| Compound | Space group | Case | Method | Remark | Result | measured |
|---|---|---|---|---|---|---|
| CsSmZnTe3 | Cmcm | - | DFT-HSE06 | 4f levels left out | computed least direct gap 2.07 eV; computed band gap with spin-orbit coupling 1.79 eV | - |
| Mn₃Fe₂ | R-3m, #166 | (20-25) facet | DFT-r2SCAN | - | work function 4.0 eV | - |
| Th₄Pd₁₅Zn | P4/mmm, #123 | interstitial P | DFT-r2SCAN | - | binding energy of one added P atom 0.66 eV; volume that one added P atom takes up 17.1 Å³; change of the cell's net moment with one P atom added 0.00 μB | - |
| NiZr₃N₃ | P4/mmm, #123 | (001) facet, sites: 1 | RPA, on RPBE's structures | - | adsorption energy of H in the RPA -0.17 eV | - |
| inverse Heusler Fe₂CoSi | - | - | DFT-PBEsol | - | net moment 1.2 μB/atom | saturation moment per atom 1.248 μB (inverse Heusler Xa (Hg2CuTi type)) |
| Ti₂CSe | P6₃/mmc, #194 | - | DFT-r2SCAN | - | net moment 0.0 μB/atom | - |
| Ce3Zr5O16 | C222 | - | DFT-r2SCAN | - | shear modulus 44 GPa; Young's modulus 121 GPa | - |
| Cs₂TiW₃O₁₂ | R-3m, #166 | - | DFT-r2SCAN | - | shear modulus 96 GPa; Young's modulus 231 GPa | - |